Relaxed structures from a DFT study of Re on Ta's site in Ta3N5 (Cmcm)

They can include metastable forms and reference structures, such as a clean host or a free molecule. Learned potentials proposed many of the starting structures, and made any amorphous part.

A periodic cell (N50ReTa29, net moment 2 μB), relaxed in DD-RSH-CAM with forces of up to 0.12 eV/Å left:
80
Lattice="0 -10.2616 0 0 0 10.2984 -9.6807 -5.1308 0" pbc="T T T"
Ta -7.736 -11.63 0.615
Ta -3.872 -11.632 0.612
Ta -9.679 -6.498 0.626
Ta -5.804 -6.503 0.613
Ta -1.939 -6.501 0.618
N -5.809 -12.24 0.764
N -7.748 -7.11 0.765
N -3.876 -7.11 0.762
N -0.001 -7.101 0.764
N -1.939 -1.98 0.766
N -7.744 -9.776 1.217
N -3.874 -9.782 1.214
N -0.006 -9.782 1.232
N -5.814 -4.652 1.213
N -1.944 -4.647 1.216
Ta -0.017 -8.235 2.548
N -7.748 -12.694 2.566
Ta -7.756 -8.253 2.577
Ta -3.888 -8.256 2.576
N -5.811 -7.573 2.574
N -1.943 -7.565 2.565
Ta -5.825 -3.124 2.577
Ta -1.956 -3.12 2.579
N -3.882 -2.44 2.576
N -0.006 -2.435 2.583
N -7.747 -9.784 3.933
N -3.866 -9.787 3.929
N -5.821 -4.659 3.929
N -1.94 -4.652 3.932
N -9.68 -14.904 3.953
N -5.82 -12.254 4.389
N -7.742 -7.112 4.388
N -3.865 -7.12 4.388
N -0.002 -7.102 4.368
N -1.941 -1.983 4.388
Ta -7.757 -11.636 4.529
Ta -3.876 -11.638 4.532
Ta -9.674 -6.514 4.543
Ta -5.798 -6.506 4.534
Ta -1.922 -6.5 4.53
Re -0.006 -8.92 5.718
Ta -7.735 -8.887 5.768
Ta -3.841 -8.888 5.769
Ta -5.842 -3.76 5.769
Ta -1.944 -3.754 5.771
N -7.8 -13.438 5.913
N -9.676 -8.277 5.914
N -5.79 -8.301 5.92
N -1.872 -8.311 5.913
N -3.882 -3.164 5.914
N -7.742 -10.746 6.36
N -3.862 -10.745 6.363
N -9.669 -5.589 6.368
N -5.812 -5.616 6.362
N -1.93 -5.617 6.359
N -5.817 -12.96 7.708
Ta -7.749 -12.268 7.723
Ta -3.866 -12.277 7.714
N -7.735 -7.816 7.719
N -3.849 -7.828 7.71
Ta -9.663 -7.13 7.724
Ta -5.783 -7.147 7.719
Ta -1.897 -7.134 7.73
N -1.932 -2.686 7.716
N -9.673 -12.945 7.757
N -7.745 -10.739 9.077
N -3.87 -10.744 9.077
N -9.676 -5.606 9.088
N -5.8 -5.613 9.077
N -1.923 -5.608 9.077
N -7.738 -13.409 9.542
N -9.677 -8.275 9.524
N -5.803 -8.283 9.525
N -1.935 -8.28 9.541
N -3.87 -3.152 9.525
Ta -7.746 -8.887 9.68
Ta -3.871 -8.891 9.676
Ta 0 -8.885 9.664
Ta -5.81 -3.761 9.678
Ta -1.937 -3.755 9.681

A periodic cell (N50ReTa29, charge -1, net moment 3 μB), relaxed in DD-RSH-CAM with forces of up to 0.11 eV/Å left:
80
Lattice="0 -10.2616 0 0 0 10.2984 -9.6807 -5.1308 0" pbc="T T T"
Ta -7.743 -11.631 0.612
Ta -3.865 -11.637 0.611
Ta -9.678 -6.5 0.62
Ta -5.807 -6.511 0.615
Ta -1.928 -6.502 0.613
N -5.807 -12.241 0.765
N -7.748 -7.11 0.766
N -3.873 -7.111 0.763
N 0 -7.107 0.753
N -1.936 -1.978 0.768
N -7.754 -9.785 1.219
N -3.875 -9.785 1.214
N -0.002 -9.78 1.223
N -5.808 -4.655 1.212
N -1.932 -4.653 1.218
N -7.746 -12.692 2.575
Ta -7.769 -8.258 2.575
Ta -3.888 -8.252 2.571
Ta -0.013 -8.26 2.582
N -5.815 -7.577 2.57
N -1.939 -7.563 2.571
Ta -5.818 -3.119 2.574
Ta -1.938 -3.124 2.578
N -3.87 -2.445 2.572
N -0.002 -2.447 2.572
N -7.743 -9.786 3.937
N -3.875 -9.789 3.922
N -0.001 -9.761 3.92
N -5.806 -4.656 3.922
N -1.939 -4.656 3.936
N -5.799 -12.248 4.372
N -7.751 -7.102 4.377
N -3.885 -7.117 4.37
N -0.003 -7.089 4.4
N -1.929 -1.975 4.38
Ta -7.739 -11.648 4.542
Ta -3.86 -11.639 4.53
Ta -5.814 -6.503 4.533
Ta -1.941 -6.516 4.545
Ta -9.674 -6.457 4.568
Ta -7.747 -8.896 5.763
Ta -3.873 -8.897 5.756
Re -0.001 -8.836 5.758
Ta -5.809 -3.769 5.763
Ta -1.933 -3.759 5.762
N -7.709 -13.42 5.908
N -9.675 -8.292 5.913
N -5.814 -8.276 5.914
N -1.97 -8.287 5.916
N -3.86 -3.148 5.912
N -7.724 -10.746 6.371
N -3.872 -10.748 6.362
N -9.673 -5.609 6.391
N -5.799 -5.619 6.365
N -1.952 -5.613 6.37
N -5.793 -12.961 7.722
N -9.676 -12.938 7.73
Ta -7.729 -12.285 7.709
Ta -3.854 -12.276 7.715
N -7.739 -7.839 7.731
N -3.883 -7.835 7.728
Ta -1.924 -7.156 7.708
Ta -9.671 -7.107 7.695
Ta -5.801 -7.147 7.721
N -1.932 -2.696 7.724
N -7.739 -10.744 9.077
N -3.868 -10.743 9.079
N -9.677 -5.605 9.093
N -5.806 -5.611 9.081
N -1.935 -5.614 9.075
N -7.737 -13.418 9.529
N -5.811 -8.285 9.539
N -1.937 -8.286 9.529
N -3.864 -3.153 9.533
N 0 -3.148 9.538
Ta -7.759 -8.889 9.669
Ta -3.88 -8.889 9.677
Ta -0.001 -8.886 9.671
Ta -5.806 -3.758 9.68
Ta -1.928 -3.763 9.673

A periodic cell (N50ReTa29, charge -2), relaxed in DD-RSH-CAM:
80
Lattice="0 -10.2616 0 0 0 10.2984 -9.6807 -5.1308 0" pbc="T T T"
Ta -7.737 -11.625 0.601
Ta -3.865 -11.632 0.61
Ta -5.803 -6.509 0.616
Ta -1.931 -6.499 0.607
Ta -9.677 -6.474 0.653
N -9.679 -12.213 0.752
N -5.803 -12.243 0.767
N -7.745 -7.101 0.774
N -3.877 -7.114 0.761
N -1.942 -1.97 0.778
N -9.655 -14.885 1.198
N -7.738 -9.78 1.223
N -3.88 -9.782 1.217
N -5.807 -4.652 1.218
N -1.949 -4.649 1.219
N -7.73 -12.686 2.574
Ta -7.785 -8.252 2.583
Ta -3.892 -8.252 2.583
Ta -0.013 -8.198 2.581
N -5.809 -7.561 2.578
N -1.954 -7.557 2.56
Ta -5.813 -3.119 2.584
Ta -1.923 -3.119 2.591
N -0.005 -2.515 2.552
N -3.876 -2.426 2.586
N -0.041 -9.808 3.751
N -7.714 -9.782 3.939
N -3.862 -9.791 3.927
N -5.815 -4.659 3.929
N -1.977 -4.655 3.937
N -0.003 -6.995 4.35
N -5.811 -12.264 4.398
N -7.754 -7.083 4.398
N -3.873 -7.128 4.39
N -1.927 -1.966 4.404
Ta -7.747 -11.636 4.538
Ta -3.864 -11.642 4.528
Ta -5.811 -6.506 4.537
Ta -1.933 -6.503 4.547
Ta -9.671 -6.418 4.702
Re -0.004 -8.94 5.454
Ta -7.738 -8.895 5.771
Ta -3.831 -8.898 5.782
Ta -5.845 -3.763 5.785
Ta -1.937 -3.757 5.774
N -7.806 -13.477 5.915
N -1.876 -8.353 5.925
N -9.673 -8.347 5.91
N -5.794 -8.292 5.919
N -3.877 -3.163 5.909
N -7.717 -10.753 6.373
N -3.873 -10.751 6.365
N -5.807 -5.618 6.37
N -1.943 -5.622 6.372
N -9.666 -5.584 6.483
N -5.812 -12.971 7.703
Ta -7.77 -12.291 7.695
Ta -3.869 -12.287 7.715
N -3.865 -7.851 7.713
N -7.726 -7.839 7.732
Ta -5.794 -7.155 7.719
Ta -1.878 -7.16 7.701
Ta -9.673 -7.089 7.685
N -1.942 -2.697 7.717
N -9.674 -12.878 7.797
N -7.737 -10.739 9.08
N -3.87 -10.743 9.076
N -5.798 -5.612 9.08
N -1.937 -5.61 9.077
N -0.014 -0.487 9.12
N -7.728 -13.419 9.539
N -5.806 -8.276 9.538
N -1.941 -8.289 9.541
N 0 -3.165 9.548
N -3.87 -3.147 9.529
Ta -7.768 -8.884 9.673
Ta -3.875 -8.886 9.676
Ta 0.001 -8.89 9.65
Ta -5.811 -3.761 9.687
Ta -1.921 -3.761 9.679

A periodic cell (N50ReTa29, charge -3, net moment 1 μB), relaxed in DD-RSH-CAM with forces of up to 0.15 eV/Å left:
80
Lattice="0 -10.2616 0 0 0 10.2984 -9.6807 -5.1308 0" pbc="T T T"
Ta -7.745 -11.616 0.612
Ta -3.864 -11.626 0.615
Ta -5.801 -6.501 0.62
Ta -1.922 -6.49 0.617
N -9.679 -12.205 0.739
Ta -9.675 -6.467 0.654
N -5.803 -12.233 0.768
N -7.742 -7.092 0.779
N -3.876 -7.104 0.762
N -1.94 -1.96 0.782
N -9.666 -14.877 1.187
N -7.737 -9.773 1.232
N -3.88 -9.773 1.22
N -5.806 -4.643 1.222
N -1.942 -4.641 1.227
N -7.726 -12.66 2.573
Ta -7.786 -8.241 2.592
Ta -3.887 -8.236 2.591
Ta -0.013 -8.22 2.603
N -5.81 -7.547 2.58
N -1.957 -7.523 2.561
Ta -5.816 -3.102 2.589
Ta -1.921 -3.106 2.598
N -0.002 -2.503 2.553
N -3.87 -2.417 2.583
N -0.037 -9.789 3.725
N -7.717 -9.774 3.945
N -3.865 -9.778 3.923
N -5.809 -4.645 3.926
N -1.977 -4.647 3.942
N -5.799 -12.248 4.39
N -7.755 -7.061 4.402
N -3.88 -7.115 4.39
N -0.001 -6.992 4.367
N -1.924 -1.949 4.406
Ta -3.858 -11.624 4.538
Ta -5.816 -6.492 4.54
Ta -7.75 -11.644 4.552
Ta -1.929 -6.508 4.559
Ta -9.668 -6.365 4.7
Re -9.677 -14.079 5.53
Ta -7.749 -8.888 5.765
Ta -3.844 -8.878 5.78
Ta -1.931 -3.75 5.764
Ta -5.832 -3.75 5.782
N -7.764 -13.44 5.904
N -9.674 -8.343 5.915
N -5.806 -8.272 5.917
N -1.914 -8.314 5.918
N -3.868 -3.146 5.912
N -7.705 -10.739 6.381
N -3.868 -10.74 6.373
N -5.804 -5.607 6.375
N -1.951 -5.609 6.38
N -9.663 -5.567 6.52
N -5.802 -12.962 7.717
Ta -7.758 -12.288 7.692
Ta -3.856 -12.278 7.716
N -7.724 -7.853 7.749
N -3.878 -7.845 7.718
Ta -1.889 -7.161 7.694
Ta -9.671 -7.089 7.681
Ta -5.8 -7.147 7.717
N -1.943 -2.699 7.731
N -9.673 -12.885 7.772
N -7.736 -10.733 9.082
N -3.865 -10.734 9.081
N -5.801 -5.603 9.083
N -1.942 -5.602 9.079
N -0.005 -0.483 9.124
N -7.727 -13.413 9.536
N -5.806 -8.268 9.546
N -1.944 -8.283 9.534
N -3.868 -3.139 9.539
Ta -0.001 -8.885 9.644
N 0.001 -3.163 9.562
Ta -7.768 -8.879 9.673
Ta -3.878 -8.878 9.686
Ta -5.811 -3.752 9.69
Ta -1.919 -3.757 9.68

A periodic cell (N50ReTa29, charge -4), relaxed in DD-RSH-CAM with forces of up to 0.13 eV/Å left:
80
Lattice="0 -10.2616 0 0 0 10.2984 -9.6807 -5.1308 0" pbc="T T T"
Ta -7.737 -11.653 0.614
Ta -3.843 -11.642 0.625
Ta -9.67 -6.494 0.645
Ta -5.821 -6.505 0.624
Ta -1.931 -6.515 0.593
N -0.002 -7.105 0.745
N -5.79 -12.24 0.763
N -7.748 -7.106 0.761
N -3.886 -7.108 0.766
N -1.929 -1.979 0.76
N -7.752 -9.796 1.215
N -3.882 -9.788 1.216
N -5.796 -4.658 1.219
N -1.934 -4.665 1.213
N -9.677 -14.927 1.267
N -0.005 -2.476 2.545
N -7.721 -12.734 2.564
Ta -7.778 -8.271 2.603
Ta -0.018 -8.276 2.618
Ta -3.902 -8.246 2.581
N -5.838 -7.566 2.56
N -1.959 -7.621 2.576
Ta -5.808 -3.113 2.581
Ta -1.919 -3.138 2.593
N -3.847 -2.417 2.561
N -3.932 -9.784 3.923
N -5.766 -4.653 3.922
N -1.996 -4.637 3.947
N -7.69 -9.763 3.952
N -0.006 -9.621 4.02
N -9.672 -11.933 4.206
N -5.761 -12.248 4.348
N -3.917 -7.103 4.34
N -7.777 -7.048 4.371
N -1.908 -1.925 4.374
Ta -3.857 -11.625 4.53
Ta -5.811 -6.493 4.54
Ta -7.769 -11.711 4.637
Ta -1.905 -6.584 4.618
Ta -9.674 -6.337 4.663
Ta -7.766 -8.884 5.729
Ta -1.917 -3.756 5.716
Ta -3.918 -8.888 5.769
Re -0.004 -8.356 5.763
Ta -5.769 -3.753 5.761
N -7.633 -13.476 5.866
N -2.05 -8.347 5.851
N -9.68 -8.247 5.919
N -5.857 -8.243 5.917
N -3.82 -3.115 5.921
N -7.728 -10.722 6.396
N -3.907 -10.738 6.373
N -5.75 -5.608 6.369
N -1.951 -5.596 6.391
N -9.675 -5.524 6.414
Ta -7.795 -12.336 7.645
Ta -1.858 -7.216 7.612
Ta -3.852 -12.274 7.733
N -3.893 -7.86 7.741
Ta -5.805 -7.146 7.734
Ta -9.672 -7.039 7.699
N -9.665 -13.148 7.81
N -5.783 -12.984 7.751
N -7.749 -7.794 7.751
N -1.92 -2.656 7.754
N -7.76 -10.766 9.066
N -3.858 -10.741 9.077
N -9.677 -5.607 9.122
N -5.809 -5.61 9.079
N -1.907 -5.636 9.065
N -9.676 -8.307 9.55
N -5.819 -8.291 9.541
N -3.852 -3.158 9.545
N -7.72 -13.42 9.572
N -1.953 -8.29 9.554
Ta -7.771 -8.916 9.665
Ta -3.877 -8.881 9.673
Ta -0.003 -8.851 9.687
Ta -1.909 -3.785 9.657
Ta -5.806 -3.746 9.667

A periodic cell (N50ReTa29, charge -2, net moment 2 μB), relaxed in DD-RSH-CAM with forces of up to 0.15 eV/Å left:
80
Lattice="0 -10.2616 0 0 0 10.2984 -9.6807 -5.1308 0" pbc="T T T"
Ta -7.749 -11.628 0.606
Ta -3.867 -11.635 0.612
Ta -5.805 -6.508 0.615
Ta -1.921 -6.501 0.606
N -0.001 -7.091 0.741
Ta -9.678 -6.479 0.651
N -5.807 -12.243 0.764
N -7.744 -7.105 0.773
N -3.875 -7.113 0.76
N -1.941 -1.973 0.775
N -9.671 -14.889 1.197
N -7.746 -9.783 1.225
N -3.877 -9.782 1.214
N -5.805 -4.652 1.214
N -1.941 -4.652 1.221
N -7.736 -12.676 2.575
Ta -7.789 -8.248 2.587
Ta -3.892 -8.242 2.576
Ta -0.014 -8.231 2.603
N -5.816 -7.561 2.579
N -1.952 -7.542 2.571
Ta -5.813 -3.11 2.578
Ta -1.922 -3.115 2.589
N -0.004 -2.493 2.559
N -3.869 -2.429 2.582
N -0.038 -9.785 3.763
N -7.731 -9.777 3.941
N -3.873 -9.787 3.92
N -5.807 -4.657 3.92
N -1.957 -4.65 3.936
N -5.798 -12.253 4.379
N -7.766 -7.072 4.403
N -3.885 -7.12 4.38
N -0.002 -7.03 4.397
N -1.919 -1.958 4.406
Ta -7.746 -11.644 4.536
Ta -3.859 -11.635 4.537
Ta -5.818 -6.504 4.536
Ta -1.935 -6.51 4.54
Ta -9.674 -6.374 4.671
Re -9.677 -14.079 5.626
Ta -7.752 -8.895 5.77
Ta -3.859 -8.893 5.757
Ta -5.818 -3.764 5.761
Ta -1.926 -3.76 5.765
N -7.742 -13.444 5.881
N -9.676 -8.355 5.923
N -5.807 -8.278 5.912
N -1.932 -8.317 5.89
N -3.867 -3.147 5.911
N -7.704 -10.751 6.37
N -3.871 -10.747 6.368
N -5.798 -5.617 6.368
N -1.965 -5.622 6.368
N -9.67 -5.595 6.52
N -5.804 -12.975 7.71
N -9.672 -12.922 7.736
Ta -7.753 -12.294 7.693
Ta -3.86 -12.286 7.713
N -7.728 -7.848 7.736
N -3.871 -7.847 7.714
Ta -5.793 -7.156 7.715
Ta -1.894 -7.167 7.691
Ta -9.671 -7.122 7.697
N -1.942 -2.705 7.726
N -7.742 -10.745 9.073
N -3.871 -10.744 9.078
N -5.803 -5.613 9.078
N -1.929 -5.614 9.07
N -0.002 -0.494 9.122
N -7.733 -13.42 9.525
N -5.806 -8.281 9.538
N -1.938 -8.29 9.523
N -3.868 -3.15 9.533
N -9.679 -8.302 9.553
Ta -7.764 -8.891 9.677
Ta -3.877 -8.889 9.676
Ta 0.001 -8.9 9.652
Ta -5.808 -3.761 9.68
Ta -1.922 -3.767 9.68

A periodic cell (N50ReTa29, charge -1, net moment 1 μB), relaxed in DD-RSH-CAM with forces of up to 0.15 eV/Å left:
80
Lattice="0 -10.2616 0 0 0 10.2984 -9.6807 -5.1308 0" pbc="T T T"
Ta -7.736 -11.623 0.599
Ta -3.87 -11.63 0.613
Ta -5.803 -6.506 0.615
Ta -1.936 -6.497 0.603
N -0.001 -7.084 0.746
Ta -9.678 -6.471 0.655
N -5.807 -12.241 0.766
N -7.745 -7.103 0.774
N -3.876 -7.112 0.761
N -1.941 -1.97 0.776
N -9.661 -14.883 1.214
N -7.742 -9.777 1.221
N -3.878 -9.78 1.215
N -5.809 -4.65 1.215
N -1.948 -4.646 1.218
N -7.74 -12.683 2.572
Ta -7.785 -8.245 2.583
Ta -3.893 -8.249 2.579
Ta -0.014 -8.193 2.557
N -5.811 -7.561 2.583
N -1.95 -7.55 2.566
Ta -5.814 -3.117 2.578
Ta -1.928 -3.113 2.588
N -0.007 -2.489 2.566
N -3.879 -2.428 2.588
N -0.046 -9.779 3.802
N -7.734 -9.779 3.936
N -3.865 -9.79 3.926
N -5.812 -4.66 3.925
N -1.955 -4.653 3.931
N -5.819 -12.261 4.398
N -7.76 -7.083 4.404
N -3.867 -7.127 4.396
N -0.003 -7.052 4.378
N -1.928 -1.967 4.409
Ta -7.75 -11.629 4.521
Ta -3.872 -11.641 4.531
Ta -5.808 -6.508 4.534
Ta -1.93 -6.496 4.524
Ta -9.676 -6.421 4.674
Re -0.002 -8.959 5.561
Ta -7.742 -8.891 5.774
Ta -3.84 -8.898 5.773
Ta -5.834 -3.766 5.771
Ta -1.933 -3.757 5.775
N -7.815 -13.48 5.9
N -1.858 -8.359 5.907
N -9.675 -8.347 5.912
N -5.79 -8.298 5.915
N -3.88 -3.165 5.911
N -7.718 -10.755 6.36
N -3.876 -10.75 6.366
N -5.805 -5.62 6.367
N -1.951 -5.628 6.358
N -9.659 -5.6 6.483
N -5.817 -12.974 7.697
Ta -7.765 -12.279 7.705
Ta -3.87 -12.286 7.715
N -7.729 -7.831 7.725
N -3.851 -7.845 7.705
Ta -5.783 -7.155 7.717
Ta -9.668 -7.119 7.707
Ta -1.877 -7.147 7.71
N -1.938 -2.697 7.717
N -9.671 -12.896 7.783
N -7.737 -10.738 9.074
N -3.872 -10.745 9.077
N -5.797 -5.614 9.077
N -1.93 -5.607 9.072
N -0.009 -0.492 9.118
N -7.732 -13.414 9.536
N -9.678 -8.29 9.546
N -5.802 -8.277 9.531
N -1.936 -8.285 9.537
N -3.871 -3.147 9.528
Ta -9.679 -14.028 9.651
Ta -7.758 -8.881 9.681
Ta -3.871 -8.888 9.673
Ta -5.811 -3.762 9.679
Ta -1.927 -3.755 9.683
